Computed values

Within HSE, chalcopyrite MgSnAs$_2$ is found to have a computed least direct gap of 1.30 eV.
disilver oxalate (AgCO$_2$) [P2$_1$/c, monoclinic] was studied in HSE, where its computed least direct gap equals 4.06 eV and its computed band gap with spin-orbit coupling equals 4.00 eV.
Within HSE, TiTa2O7 [Ima2] is found to have a computed least direct gap of 4.29 eV.
ZnBeTe2 [Pna21] was studied in HSE, where its computed least direct gap equals 2.78 eV.
Within HSE, TaMoTe$_3$I [Pmna, orthorhombic] is found to have a computed least direct gap of 1.23 eV.
ThRu2P2 [P3221] was studied in HSE, where its computed least direct gap equals 0.67 eV and its computed band gap with spin-orbit coupling equals 0.52 eV.
Sr$_9$In$_2$As$_6$Te$_3$ [C2/m, monoclinic] was studied in HSE, where its computed least direct gap equals 1.42 eV and its computed band gap with spin-orbit coupling equals 1.31 eV.
LaInSbN [P3m1, trigonal] was studied in HSE, where its computed least direct gap equals 1.29 eV and its density equals 6.41 g/cm³.
lithium metaantimonate (LiSbO$_3$) [Pnna, orthorhombic] was studied in HSE, where its computed least direct gap equals 4.35 eV.
La$_3$InTe$_5$ [Cmcm, orthorhombic] was studied in HSE, where its computed least direct gap equals 0.82 eV and its computed band gap with spin-orbit coupling equals 0.47 eV.
LiCa2AsSe [P63/mmc] was studied in HSE, where its computed least direct gap equals 2.93 eV and its computed band gap with spin-orbit coupling equals 1.95 eV.
indium(II) selenide (InSe) [Pnnm, orthorhombic] was studied in HSE, where its computed least direct gap equals 1.88 eV and its computed band gap with spin-orbit coupling equals 1.24 eV. When InSe (hexagonal layered) is measured, the smallest direct gap is 1.4 eV. When InSe (layered bulk crystal, polytype not specified, R3m) is measured, the band gap is 1.35 eV (optical transmission).
BaMg$_2$Bi$_2$ [P3m1, trigonal] was studied in r2SCAN+rVV10, where its computed least direct gap equals 0.53 eV.
ordered CdSe$_{0.75}$S$_{0.25}$ [P-43m, cubic] was studied in HSE, where its computed least direct gap equals 1.60 eV and its computed band gap with spin-orbit coupling equals 1.49 eV.
ZnZrSn$_5$O$_{13}$ [C2/m, monoclinic] was studied in HSE, where its computed least direct gap equals 3.17 eV, its computed band gap with spin-orbit coupling equals 3.17 eV, its density equals 6.47 g/cm³ and its energy above competing phases equals 18 meV/atom.
Ca8In2O11 [P-1] was studied in HSE, where its computed least direct gap equals 4.81 eV.
CsGaS2-mC16 [C2/c] was studied in HSE, where its computed least direct gap equals 4.23 eV, its computed band gap with spin-orbit coupling equals 4.23 eV, its density equals 3.41 g/cm³ and its energy above competing phases equals -47 meV/atom.
Lu$_3$TaO$_7$ [C222$_1$, orthorhombic] (spin polarisation off) was studied in r2SCANh, where its computed least direct gap equals 4.93 eV and its density equals 9.71 g/cm³.
Within HSE, strontium pyroniobate (Sr$_2$Nb$_2$O$_7$) [Fd-3m, cubic] is found to have a computed least direct gap of 2.24 eV. Measurements on Sr2Nb2O7 (layered perovskite, Cmc21) find a band gap of 3.9 eV.
Y$_2$ScN$_3$ [P-3m1, trigonal] was studied in HSE, where its computed least direct gap equals 1.64 eV and its computed band gap with spin-orbit coupling equals 0.98 eV.
Within HSE, TlScW2O8 [P2/c] is found to have a computed least direct gap of 3.70 eV and a computed band gap with spin-orbit coupling of 3.66 eV.
Within HSE, Na$_2$TiO$_3$ [Cmc2$_1$, orthorhombic] is found to have a computed least direct gap of 5.93 eV.
TlScSiS$_4$ [P2$_1$, monoclinic] was studied in HSE, where its computed least direct gap equals 3.15 eV and its computed band gap with spin-orbit coupling equals 3.07 eV.
NaDyTe2 [R-3m] was studied in HSE (remark: 4f levels left out), where its computed least direct gap equals 2.98 eV and its computed band gap with spin-orbit coupling equals 1.46 eV.